Simulation summary

1. ordered Cs0.5Rb0.5Br4 [Pc]: PET-OMat-S (machine-learned potential) formation energy from the elements -1.0 eV per atom
2. ZrTa8AlC6 [P-6m2]: LDA (remark: doubtful: it includes the strain energy of another functional's geometry) formation energy from the elements -0.6 eV per atom
3. ordered Hg0.5Zn0.5Ga2S4 [C2], at p = 1.5 GPa: PBE cell length a 12.24 Å, unit-cell edge length b 5.220 Å, unit-cell edge length c 10.43 Å, mass per unit volume 4.409 g/cm3, mean distance to the closest neighbouring atom 2.328 Å, smallest first-neighbour distance of sulfur 2.303 Å
4. OsMnO4 [Cmmm]: PBEsol net magnetic moment μ 0.3 μ_B/atom
5. Zn3SSeTe [P3m1]: PBE average electron effective mass 0.09 m0
6. TiSi3O8 [P-4m2]: rSCAN computed VBM–CBM gap 4.6 eV
7. ordered Ti0.5Zr0.5O2 [Cmmm]: r2SCAN (remark: without LO-TO splitting) maximum zone-center phonon frequency (no LO-TO splitting) 797 1/cm [measured: Ti0.5Zr0.5O2 (zirconium titanate, Zr/Ti disordered, Pbcn): highest zone-centre phonon = 790 cm⁻¹ (powder, Raman spectroscopy)]
8. cubic aluminium nitride [F-43m], -0.75% axial strain in the [111] direction: PBE+D4 frequency of the lowest Γ-point optical mode (negative values denote imaginary frequencies) 661.4 1/cm, average electronic part of the relative permittivity 4.565, mean long-wavelength refractive index 2.137, double refraction (ne − no) -0.005 [measured: unstrained AlN (wurtzite, P63mc): refractive index = 2.15 (300 K, infrared); unstrained AlN (zinc blende, F-43m): electronic permittivity = 4.2]
9. TiSiC2 [Cm]: PBEsol cell length a 14.15 Å, unit-cell edge length b 3.169 Å, unit-cell edge length c 6.375 Å, mass per unit volume 3.576 g/cm3, mean distance to the closest neighbouring atom 1.927 Å, conventional unit-cell parameter β 103.0 deg
10. VNbO4 [Cmmm], +1% uniaxial strain along [010]: PBE V/N 11 Å³ per atom
11. B2 ScPt [Pm-3m]: SevenNet-l3i5 (machine-learned potential) V/N 18 Å³ per atom [measured: volume = 17.45 Å³/atom (diffraction)]
12. ScVBr6 [P-31m], -2% axial strain in the [1-100] direction: rVV10 density of electronic states g(E) within roughly 0.2 eV on either side of the Fermi level 0.729 states/eV per atom, spin polarization near EF 100 %, largest single-site spin moment (m_max) 1.824 μB, elastic strain energy 1.003 meV/atom, stress along the uniaxial loading direction (positive for tension) -0.555 GPa
13. rutile-type iridium(IV) oxide, ε_biax = +1.5% in the (110) plane: LDA density of electronic states g(E) within roughly 0.2 eV on either side of the Fermi level 0.510 states/eV per atom
14. CoNi3Mn4O12 [C2/m]: PBE+U cell length a 10.27 Å, unit-cell edge length b 7.302 Å, unit-cell edge length c 7.252 Å, conventional unit-cell parameter β 134.7 deg
15. EuBi3 [P4/mmm], ε_biax = -1.5% in the (001) plane: PBEsol net magnetic moment μ 0.0 μ_B/atom
16. ordered Si0.5Sn0.5 [P6_3mc]: LDA polycrystalline shear modulus in the Voigt-Reuss-Hill approximation 43.44 GPa, E_VRH 106.9 GPa, single-crystal elastic constant C11 131.1 GPa, single-crystal elastic constant C12 39.16 GPa, single-crystal elastic constant C13 26.33 GPa, single-crystal elastic constant C33 150.2 GPa